{"compound": "LaHBrI", "space_group": "R3m, no. 160", "method": "SevenNet-l3i5+D3(BJ) (machine-learned potential)", "mean atomic volume [A^3/atom]": 27.7}
{"compound": "Nb3In", "space_group": "P4/mmm, no. 123", "method": "PBEsol", "mean atomic volume [A^3/atom]": 18.3, "lab value": "Nb3In (Pm-3n): volume 18.64 Å³/atom (diffraction)"}
{"compound": "GaS", "space_group": "R-3m, no. 166", "method": "r²SCAN+D3(BJ)", "mean atomic volume [A^3/atom]": 21.6, "lab value": "GaS (P63/mmc): volume 21.57 Å³/atom (diffraction)"}
{"compound": "ZnAl2SnAs4", "space_group": "I-42m, no. 121", "method": "LDA", "mean atomic volume [A^3/atom]": 23.3}
{"compound": "Ti3Mo2Si3C8", "space_group": "P3m1, no. 156", "method": "PET-OMAD-S (machine-learned potential)", "mean atomic volume [A^3/atom]": 11.9}
{"compound": "GaAl3N4", "space_group": "R3m, no. 160", "method": "CHGNet 0.3.0+D3(BJ) (machine-learned potential)", "mean atomic volume [A^3/atom]": 10.7}
{"compound": "Sr4CdCuP2As2", "space_group": "Pm, no. 6", "method": "r2SCAN", "mean atomic volume [A^3/atom]": 28.3}
{"compound": "ZrSnO4", "space_group": "I41/amd, no. 141", "method": "PET-MAD-S 1.6 (machine-learned potential)", "mean atomic volume [A^3/atom]": 13.2}
{"compound": "CdZrAg", "space_group": "P63/mmc, no. 194", "method": "r2SCAN", "mean atomic volume [A^3/atom]": 19.6}
{"compound": "rocksalt InN", "space_group": "Fm-3m, no. 225", "method": "HSE06", "mean atomic volume [A^3/atom]": 12.5, "lab value": "InN (P63mc): volume 15.39 Å³/atom (diffraction)"}
{"compound": "NbPd4", "space_group": "I4/m, no. 87", "system": "-1% biaxial strain in the (001) plane", "method": "PET-OMat-S (machine-learned potential)", "mean atomic volume [A^3/atom]": 15.6}
{"compound": "Ti2Al3", "space_group": "C2/m, no. 12", "method": "SevenNet-l3i5 (machine-learned potential)", "remark": "doubtful: it relaxed to a cell whose proportions differ from the given one's by over 8%", "mean atomic volume [A^3/atom]": 16.0}